formula; space group; case; functional; result; experiment
Sr2H2ClBr; P4mm, #99; substitutional selenium impurity at the chlorine site (Se_{Cl}), sublattice concentration 1/4; DFT (PBEsol); "lattice constant a 4.143 Å; lattice constant c 7.001 Å; mean distance from the doped site to its 14 nearest neighbours 3.317 Å; change in volume per atom 0.864 %"; -
InGa3AlSb5; Cm, #8; -; DFT (PBE); "lattice constant a 7.718 Å; lattice constant b 4.461 Å; lattice constant c 18.42 Å"; -
TaSnSe4; P-3m1, #164; -; PBE+D3(BJ); "lattice constant a 3.646 Å; lattice constant c 12.14 Å"; -
rhodochrosite (manganous carbonate); -; substitutional copper impurity at the manganese site (Cu_{Mn}), sublattice concentration 1/8; DFT (PBEsol); "lattice constant a 4.730 Å; lattice constant c 15.26 Å; mean distance from the doped site to its 6 nearest neighbours 2.161 Å; change in volume per atom -1.445 %"; -
Ba2SrTi3O9; P4mm, #99; -; DFT (LDA); "lattice constant a 3.912 Å; lattice constant c 11.78 Å"; -
Si5C; P-6m2, #187; substitutional gallium impurity at the silicon site (Ga_{Si}) (site 3 of 5), sublattice concentration 1/30; DFT (r2SCAN); "lattice constant a 3.564 Å; lattice constant c 18.19 Å; mean distance from the doped site to its 4 nearest neighbours 2.313 Å; change in volume per atom -0.003 %"; -
Ge3Si3N8; Pm; O substituting for N (site 6 of 8), 1 in 16; DFT (PBE); "lattice constant a 7.956 Å; lattice constant b 3.031 Å; lattice constant c 7.960 Å; mean distance from the doped site to its 3 nearest neighbours 1.871 Å; change in volume per atom 1.475 %"; -
WMo3C4; Imm2; Ti substituting for W, 1 in 4; DFT (PBEsol); "lattice constant a 2.895 Å; lattice constant b 11.23 Å; lattice constant c 5.014 Å; mean distance from the doped site to its 6 nearest neighbours 2.204 Å; change in volume per atom -0.013 %"; -
CuZnO2; P3m1, #156; substitutional gallium impurity at the zinc site (Ga_{Zn}), dopant: Ga, 25%; DFT (r2SCAN); "lattice constant a 3.207 Å; lattice constant c 5.257 Å; mean distance from the doped site to its 4 nearest neighbours 1.873 Å; change in volume per atom 0.883 %"; -
K4Cl3Br; R-3m, #166; substitutional barium impurity at the potassium site (Ba_{K}) (next to 6 Cl), +1% (0001) biaxial strain ({111} of the parent cubic lattice), 1 out of 16 replaced; DFT (PBEsol); "lattice constant a 4.511 Å; lattice constant c 44.35 Å; mean distance from the doped site to its 6 nearest neighbours 3.060 Å; change in volume per atom 2.281 %"; -
inverse spinel dimagnesium titanate; Imma, #74; substitutional aluminum impurity at the magnesium site (Al_{Mg}) (4-fold site), sublattice concentration 1/8; DFT (PBE); "lattice constant a 5.990 Å; lattice constant b 5.942 Å; lattice constant c 8.506 Å; mean distance from the doped site to its 4 nearest neighbours 1.829 Å; change in volume per atom -1.602 %"; -
CoNiSi4; P4/mmm, #123; substitutional copper impurity at the nickel site (Cu_{Ni}), sublattice concentration 1/4; DFT (r2SCAN); "lattice constant a 3.785 Å; lattice constant c 5.342 Å; mean distance from the doped site to its 8 nearest neighbours 2.372 Å; change in volume per atom 1.027 %"; -
rock-salt zirconium(IV) carbide; -; substitutional phosphorus impurity at the carbon site (P_{C}), sublattice concentration 1/16; DFT (PBEsol); "lattice constant a 4.707 Å; mean distance from the doped site to its 6 nearest neighbours 2.464 Å; change in volume per atom 2.498 %"; -
Cd4ZnTe5; Cm, #8; substitutional arsenic impurity at the tellurium site (As_{Te}) (site 5 of 5), sublattice concentration 1/15; DFT (PBEsol); "lattice constant a 7.808 Å; lattice constant b 4.511 Å; lattice constant c 18.60 Å; mean distance from the doped site to its 4 nearest neighbours 2.530 Å; change in volume per atom -1.619 %"; -
MoSTe; Cm, #8; -; PBE+D3(BJ); "lattice constant a 13.45 Å; lattice constant b 3.325 Å; lattice constant c 9.890 Å; density 6.743 g/cm³; mean distance to the nearest neighbour 2.502 Å; β of the conventional cell 121.4 °"; -
AlB2-type HfB2; P6/mmm; -; DFT (PBEsol); "lattice constant a 3.127 Å; lattice constant c 3.450 Å"; a = 3.142, c = 3.476 Å
SnCu; -; (10-10) slab, approximately 7 Å thick; DFT (PBEsol); "lattice constant a 4.115 Å; lattice constant b 4.991 Å; mean distance to the nearest neighbour 2.546 Å; height between the outermost atoms 5.441 Å"; -
YSc2GaN4; Pmm2, #25; -; DFT (PBEsol); "lattice constant a 3.213 Å; lattice constant b 4.539 Å; lattice constant c 6.407 Å; density 5.412 g/cm³; mean distance to the nearest neighbour 2.194 Å; mean distance from Ga to its 6 nearest neighbours 2.272 Å"; -
FeNiB; Ima2; -; DFT (PBEsol); "lattice constant a 4.188 Å; lattice constant b 4.986 Å; lattice constant c 4.955 Å; density 8.047 g/cm³; mean distance to the nearest neighbour 2.112 Å; shortest distance between two atoms 2.094 Å"; -
YSc2AlN4; P2/m, #10; -; DFT (LDA); "lattice constant a 5.464 Å; lattice constant b 3.157 Å; lattice constant c 5.501 Å"; -
TiNb2N3; Cmcm, #63; -; DFT (r2SCAN); "lattice constant a 2.963 Å; lattice constant b 15.37 Å; lattice constant c 5.422 Å; density 7.419 g/cm³; mean distance to the nearest neighbour 2.172 Å; shortest distance between two atoms 2.153 Å"; -
WAl5; P6322, #182; -; DFT (PBE); "lattice constant a 4.912 Å; lattice constant c 8.881 Å"; -
CuGaSSe; P3m1, #156; -; DFT (PBEsol); "lattice constant a 3.853 Å; lattice constant c 6.301 Å; density 5.006 g/cm³; mean distance to the nearest neighbour 2.299 Å; mean distance from Ga to its 4 nearest neighbours 2.404 Å"; -
CuZr2; -; (001) film, about 11 Å thick; DFT (PBEsol); "lattice constant a 3.187 Å; mean distance to the nearest neighbour 2.787 Å; height between the outermost atoms 8.730 Å"; -
HgGeN2; P3m1; Li substituting for Hg, 11.1% Li; DFT (PBEsol); "lattice constant a 3.236 Å; lattice constant c 5.905 Å; mean distance from the doped site to its 4 nearest neighbours 2.059 Å; change in volume per atom -2.422 %"; -
SnCSi6; P-42m; -; DFT (LDA); "lattice constant a 5.298 Å; lattice constant c 5.169 Å"; -
dhcp Pd; P63/mmc; -; DFT (PBEsol); "lattice constant a 2.733 Å; lattice constant c 9.001 Å; density 12.14 g/cm³; mean distance to the nearest neighbour 2.733 Å; shortest distance between two atoms 2.733 Å"; Pd (Fm-3m): density = 12.02 g/cm³ (wrought metal)
LuAu3Al7; R-3c; Cd substituting for Au, 1 in 12; DFT (r2SCAN); "lattice constant a 8.051 Å; lattice constant c 20.86 Å; mean distance from the doped site to its 7 nearest neighbours 2.682 Å; change in volume per atom 0.808 %"; -
TaWMoN3; Pmn21, #31; -; DFT (PBEsol); "lattice constant a 2.877 Å; lattice constant b 8.550 Å; lattice constant c 4.991 Å"; -
K2Sb2Al2O7; P-3m1, #164; substitutional tin impurity at the antimony site (Sn_{Sb}), sublattice concentration 1/4; DFT (r2SCAN); "lattice constant a 5.684 Å; lattice constant c 8.050 Å; mean distance from the doped site to its 3 nearest neighbours 1.956 Å; change in volume per atom 1.095 %"; -
Y2O3 (yttrium sesquioxide); R-3c, #167; -; DFT (PBE); "lattice constant a 5.805 Å; lattice constant c 15.19 Å; density 5.074 g/cm³; mean distance to the nearest neighbour 2.245 Å; shortest distance between two atoms 2.245 Å"; Y2O3 (cubic, Ia-3): density = 5.031 g/cm³
InAlAs2; R3m, #160; substitutional lead impurity at the indium site (Pb_{In}), -1.2% (0001) biaxial strain ({111} of the parent cubic lattice), 1 out of 7 replaced; DFT (PBE); "lattice constant a 4.156 Å; lattice constant c 21.05 Å; mean distance from the doped site to its 4 nearest neighbours 2.764 Å; change in volume per atom 1.351 %"; -